Simulation summary

compound & space group & theory & result & experiment \\
\hline
K$_{2}$Ag$_{4}$S$_{3}$ & P$\bar{4}$2m & PBE & volume per atom 47.4 Å^3/atom & K2Ag4S3 (C2/m): volume = 22.82 Å³/atom (diffraction) \\
KCuZnTe$_{2}$ & Cccm & PBE & volume per atom 28.4 Å^3/atom & - \\
Cs$_{2}$HgF$_{4}$ & I4/mmm & r²SCAN & density 5.75 g/cc; formation energy ΔE$_{cp}$ relative to the most competing phases -8 meV atom⁻¹; E$_{coh}$ 3.17 eV atom⁻¹ & - \\
RbC$_{6}$F & P$\bar{3}$m1 & r2SCAN+rVV10 & volume per atom 12.8 Å^3/atom & - \\
Rb2Na3(N3)5 & C2/m & r²SCAN & E$_{form}$ -0.13 eV atom⁻¹ & - \\
HfZrIr & I4/mmm & r²SCAN & volume per atom 20.7 Å^3/atom & - \\
(NH4)2B4O7·H2O & Fdd2 & HSE06 & calculated E$_{g}$^dir 6.45 eV & - \\
Lu$_{2}$Ag$_{2}$In & P4/mbm & r²SCAN & volume per atom 22.5 Å^3/atom & - \\
SrCr$_{2}$As$_{2}$ & I4/mmm & r²SCAN & density 5.43 g/cc; formation energy ΔE$_{cp}$ relative to the most competing phases -26 meV atom⁻¹; E$_{coh}$ 3.61 eV atom⁻¹; density of states at the Fermi level 0.51 per eV per atom & - \\
La$_{3}$ZrAs$_{5}$ & P6$_{3}$/mcm & r²SCAN & volume per atom 24.3 Å^3/atom & - \\
RbCdAs & P4/nmm & r2SCAN+rVV10 & volume per atom 28.8 Å^3/atom & - \\
Rb$_{4}$CuO$_{2}$I$_{2}$ & Ibam & r2SCAN+rVV10 & volume per atom 31.9 Å^3/atom & - \\
CuCdO2 & I4/mcm & r²SCAN & density 7.29 g/cc; E$_{coh}$ 3.59 eV atom⁻¹ & - \\
Nb$_{4}$Al(110) surface & I4/mmm & r²SCAN & surface formation energy 2.23 J m-2 & - \\
LiAsSe$_{2}$ & Cm & PBEsol & volume per atom 20.6 Å^3/atom & LiAsSe2 (Cc): volume = 21.74 Å³/atom (100 K, diffraction) \\
HfMoI$_{2}$Br$_{5}$ & P2/c & r2SCAN+U+rVV10 & density 4.55 g/cc; formation energy ΔE$_{cp}$ relative to the most competing phases 35 meV atom⁻¹ & - \\
LiMnVO4 & I212121 & r2SCAN+U & maximum local moment m$_{max}$ 4.02 Bohr magnetons; μ_0M_s 0.00 T; energy of the lowest non-ferromagnetic order relative to the ferromagnetic state -4 meV per magnetic atom & - \\
LuPd$_{2}$Pb & Pnma & r²SCAN & density 11.89 g/cc; formation energy ΔE$_{cp}$ relative to the most competing phases 128 meV atom⁻¹; E$_{coh}$ 4.43 eV atom⁻¹; density of states at the Fermi level 0.33 per eV per atom & - \\
Ge$_{2}$SeS & P2$_{1}$/m & r2SCAN+rVV10 & volume per atom 22.4 Å^3/atom & - \\
Fe2V2O7 & C2/m & r²SCAN & E$_{form}$ -2.16 eV atom⁻¹ & - \\
TlHg$_{3}$O$_{2}$F$_{3}$ & Cm & HSE06 & calculated band gap 2.73 eV & - \\
tavorite-type basic ferric sulfate & - & HSE06 & calculated E$_{g}$^dir 3.90 eV & - \\
LuSc$_{3}$Mn$_{4}$Si$_{4}$ & Pm & r²SCAN & E$_{form}$ -0.67 eV atom⁻¹ & - \\
LaAcCr$_{2}$O$_{6}$ & P4$_{2}$/mnm & r2SCAN+rVV10 & volume per atom 11.8 Å^3/atom & - \\